DFT results

At the r2SCAN meta-GGA level, Rb$_{2}$Mg$_{2}$AsBi (P4mm) (remark: doubtful) shows a direction-averaged lattice contribution to the thermal conductivity at 300 K of 2.191 W m-1 K-1, a lattice contribution to the thermal conductivity normal to the c axis at 300 K of 2.880 W m-1 K-1, a lattice thermal conductivity in the c direction at 300 K of 0.812 W m-1 K-1 and a Tr(κ$_{L}$)/3 at 300 K with zero isotopic mass variance of 2.216 W m-1 K-1.
At the r2SCAN meta-GGA level, SiO$_{2}$ (Ibam) (-3.6% strain along the [100] axis, no transverse cell relaxation) shows a lowest ω$_{opt}$(Γ) (< 0 if imaginary) of -39.06 cm-1, a mean electronic dielectric constant ε$_{∞}$ of 2.396 and a static refractive index n(0) averaged over directions of 1.548. In the lab, unstrained SiO2 (amorphous) shows an electronic permittivity of 2.15 (high-frequency dielectric constant) and a refractive index of 1.46 (infrared).
According to DD-r²SCANH, Au$_{2}$WS$_{4}$ (I$\bar{4}$2m) (at the lattice parameters of Ag$_{2}$WS$_{4}$) has a calculated lowest direct bandgap of 2.184 eV.
According to GGA-PBEsol, In$_{3}$Ga$_{2}$AlSb$_{6}$ (Pmm2) (remark: without LO-TO splitting) has a highest optical phonon frequency at Γ of 307 cm-1.
At the r²SCAN+SOC level, TaMo$_{5}$ (Cmmm) shows a density of electronic states g(E) within roughly 0.2 eV on either side of the Fermi level of 0.479 states/eV per atom.
According to r2SCAN meta-GGA, SnMoTe$_{4}$ (Cm) has a calculated band gap of 0.00 eV.
At the DFT-LDA level, ordered HgSe$_{0.5}$Te$_{0.5}$ (I$\bar{4}$2d) (at the lattice parameters of Cd$_{2}$SeTe) shows a calculated band gap of 0.00 eV.
At the r²SCAN+D3(BJ)-ATM level, Cu3Au-type NbIr$_{3}$ (+3% strain along the [110] axis, no transverse cell relaxation) shows a calculated band gap of 0.00 eV.
According to r2SCAN meta-GGA, Sr2YLuAg2Se6 (Cm) has a calculated band gap of 1.10 eV.
At the HSE06 hybrid DFT level, ZrMn$_{2}$O$_{6}$ (P$\bar{3}$1m) (at the lattice parameters of TiMn$_{2}$O$_{6}$) shows a calculated band gap of 3.77 eV.
According to TASK, half-Heusler TiIrAs (F$\bar{4}$3m) ((001) in-plane biaxial strain of +1%, no out-of-plane cell relaxation) has a calculated lowest direct bandgap of 1.312 eV.
At the GGA-PBEsol level, trigonal SnLaSbO6 (P312) shows an average electron effective mass of 0.45 m_e.
At the optPBE-vdW level, SrAu$_{2}$Zn$_{2}$ (I4/mmm) shows an enthalpy of formation of -0.57 eV/atom.
At the r2SCAN meta-GGA level, SrNiMn$_{2}$ (R3m) (remark: not the ground state) shows a calculated band gap of 0.00 eV.
At the SevenNet-l3i5 (machine-learned potential) level, TiNb$_{2}$Rh$_{3}$ (P4/mmm) shows a lowest ω$_{opt}$(Γ) (< 0 if imaginary) of 55.95 cm-1.
According to GFN1-xTB (tight binding), Pd$_{8}$Ga (I4/mmm) has a mean atomic volume of 15.4 Å^3/atom.
At the r2SCAN meta-GGA level, CaHfIr$_{2}$Al (I$\bar{4}$m2) shows a density ρ of 10.48 g/cc, a mean nearest-neighbour distance of 2.716 Å, a lattice constant a of 4.193 Å, a c-axis lattice parameter of 11.36 Å and an avg. NN distance at the Hf site (4 neighbors) of 2.612 Å.
According to r²SCAN-L, FeSi2 (Fm-3m) has a density of electronic states g(E) within roughly 0.2 eV on either side of the Fermi level of 0.886 states/eV per atom and a mean magnitude of the group velocity on the Fermi surface of 4.049 10⁵ m/s.
According to SevenNet-0 (machine-learned potential), Ti$_{3}$W$_{2}$V (P4/mmm) (remark: not the ground state) has an elastic stiffness c44 of 19.78 GPa, a VRH Poisson's ratio of 0.422, a longitudinal sound velocity v$_{l}$ (polycrystalline) of 4.618 km/s, a S-wave velocity of the polycrystalline material of 1.693 km/s and an elastic Debye temperature θ$_{D}$ of 228.8 K.
At the GGA-PBEsol level, V2RuNiSn2 (I-42d) shows an elastic stiffness c33 of 237.3 GPa, an elastic stiffness c44 of 47.60 GPa, a VRH Poisson's ratio of 0.352, a longitudinal sound velocity v$_{l}$ (polycrystalline) of 5.293 km/s, a S-wave velocity of the polycrystalline material of 2.529 km/s and an elastic Debye temperature θ$_{D}$ of 329.4 K.
At the EAM (force field) level, Nb (Fddd) (+1.5% biaxial strain in the (010) plane) shows a mean atomic volume of 18.6 Å^3/atom. As measured, unstrained Nb (Im-3m) has a volume of 18.07 Å³/atom (diffraction).
At the rVV10 level, GaBr$_{2}$I (C2/m) shows a mean atomic volume of 36.7 Å^3/atom.
At the r2SCAN meta-GGA level, ordered W$_{0.2}$Mo$_{0.8}$ (R$\bar{3}$m) shows a mean atomic volume of 15.7 Å^3/atom.
According to GGA-PBEsol, ZnInAlS$_{4}$ (I$\bar{4}$) (-1.5% isotropic strain within the (100) plane) has a calculated lowest direct bandgap of 2.069 eV.
According to HSE06 hybrid DFT, Ni$_{2}$C (P$\bar{6}$2m) (remark: doubtful: it includes the strain energy of another functional's geometry) has an enthalpy of formation of 0.45 eV/atom.
According to r2SCAN meta-GGA, MnGa$_{2}$S$_{4}$ (I$\bar{4}$) (-3% isotropic strain within the (001) plane) has a mean atomic volume of 21.2 Å^3/atom. Experiment gives unstrained MnGa2S4 (C2/c) a volume of 20.77 Å³/atom (diffraction).
At the MACE-MPA-0 (machine-learned potential) level, triclinic MgAgLiSiSe3Te (P1, No. 1) shows an enthalpy of formation of -0.67 eV/atom.
According to HSE06 hybrid DFT, BaCdBiBr (R-3m) has an enthalpy of formation of -1.25 eV/atom.
At the rSCAN level, Ca$_{2}$PtGaO$_{6}$ (R$\bar{3}$) (at p = 16 GPa) shows a density of electronic states g(E) within roughly 0.2 eV on either side of the Fermi level of 0.486 states/eV per atom.
At the GW (G0W0 from HSE06) level, K$_{2}$CaMgP$_{2}$ (P$\bar{4}$m2) shows a calculated lowest direct bandgap of 2.643 eV.
At the r²SCAN+D4 level, BaLaAgO$_{4}$ (I4mm) shows an enthalpy of formation of -2.21 eV/atom.
At the MACE-MPA-0 (machine-learned potential) level, PtNiSi (P3m1) shows a bulk modulus B$_{0}$ of 166 GPa.